DFT results

Hg7 S4 Se3 (R3m, No. 160) was studied in GGA-PBEsol, where its V/N equals 26.8 Å³ per atom. In2 Mg1 Rh3 (P-3m1, No. 164) was studied in PET-OMAD-S (machine-learned potential), where its V/N equals 15.7 Å³ per atom. I1 Li1 Mn2 O6 (R3, No. 146) was studied in GGA-PBEsol, where its V/N equals 11.0 Å³ per atom. Within HSE, Zr3Ti2Ag (P4/mmm) is found to have a V/N of 20.3 Å³ per atom. K2NaAgO2 (P-4m2) was studied in WC, where its V/N equals 16.8 Å³ per atom. Mo1 Pd3 (I4/mmm, No. 139) was studied in MACE-MPA-0 (machine-learned potential), where its V/N equals 15.3 Å³ per atom. Within PET-OMat-S (machine-learned potential), Al8 Sc3 Y1 (P3m1, No. 156) is found to have a V/N of 18.8 Å³ per atom. Within DFT-LDA, Cd1 Hg5 Se2 Te4 (Cm, No. 8) (2 GPa) is found to have a V/N of 30.7 Å³ per atom. Within EAM (force field), Al1 Mo5 (Cmmm, No. 65) is found to have a V/N of 15.9 Å³ per atom. Within PET-MAD-S 1.6 (machine-learned potential), ordered Mg0.5Hg0.5Te (P-4m2, No. 115) is found to have a V/N of 34.6 Å³ per atom. Within GGA-PBEsol, CaBiO3 (R3) is found to have a V/N of 14.7 Å³ per atom. Within Tersoff (force field), diamond-cubic germanium (Fd-3m, No. 227) (3 GPa) is found to have a V/N of 21.8 Å³ per atom. Measurements on Ge (Fd-3m) at ambient pressure find a volume of 22.63 Å³/atom (298 K, diffraction). Within PET-OMat-S (machine-learned potential), Ta2Cu (I4/mmm) is found to have a V/N of 16.2 Å³ per atom. Within r²SCAN, Ag1 As1 Li2 S4 (I-42m, No. 121) is found to have a V/N of 20.8 Å³ per atom. O7 Sc2 Sr3 (I4/mmm, No. 139) was studied in optPBE-vdW, where its V/N equals 14.9 Å³ per atom. Ba1 Ca1 F6 Sr1 (Imm2, No. 44) was studied in r²SCAN, where its V/N equals 16.4 Å³ per atom. Within revM06, B1 Ga3 N2 P2 (Pm, No. 6) is found to have a V/N of 13.5 Å³ per atom. As4 B4 In1 P1 (I-4, No. 82) was studied in r²SCAN, where its V/N equals 15.5 Å³ per atom. Within PET-OMat-S+D3(BJ) (machine-learned potential), Hg4STe3 (Cm) is found to have a V/N of 32.8 Å³ per atom. Br4 Cd1 I2 In1 Tl1 (C2, No. 5) was studied in GGA-PBEsol, where its V/N equals 35.7 Å³ per atom. Within r²SCAN, scheelite-type scandium vanadate (I41/a, No. 88) is found to have a V/N of 10.5 Å³ per atom. Experiment gives ScVO4 (I41/amd) a volume of 11.79 Å³/atom (296 K, diffraction). Zr3Sc3Ru2Pt4 (I4/mmm) was studied in r²SCAN, where its V/N equals 17.7 Å³ per atom. Cs1 Sb1 Te2 (R3m, No. 160) was studied in PET-OMat-S (machine-learned potential), where its V/N equals 40.7 Å³ per atom. Within SG4, dilithium tetrachlorozincate (Li2ZnCl4) (P-42m, No. 111) is found to have a V/N of 23.0 Å³ per atom. Experiment gives Li2ZnCl4 (Fd-3m) a volume of 19.77 Å³/atom (diffraction). Ba2Sb3AsBi2 (P1) was studied in r²SCAN, where its V/N equals 36.2 Å³ per atom. Within GAM, SrPd2Sn2 (C2/m) is found to have a V/N of 25.7 Å³ per atom. Within r2SCANh, CaLaNS (R3m) is found to have a V/N of 20.7 Å³ per atom. HgZn3S4 (Cm) (at 1 GPa) was studied in Stillinger-Weber (force field), where its V/N equals 20.9 Å³ per atom. Within PET-OMAD-S (machine-learned potential), hexagonal zinc(II) selenide is found to have a V/N of 22.4 Å³ per atom. When ZnSe (P63mc) is measured, the volume is 22.39 Å³/atom (diffraction). Within GGA-PBEsol, Sb2Al3As5 (I-4m2) (at 3 GPa) is found to have a V/N of 24.7 Å³ per atom. ordered Ta0.5Nb0.5C (P-6, No. 174) was studied in SOGGA, where its V/N equals 11.8 Å³ per atom. Within vdW-DF-cx, ordered Ba0.25Sr0.75Sn0.25Ge0.75 (Pmm2, No. 25) is found to have a V/N of 31.0 Å³ per atom.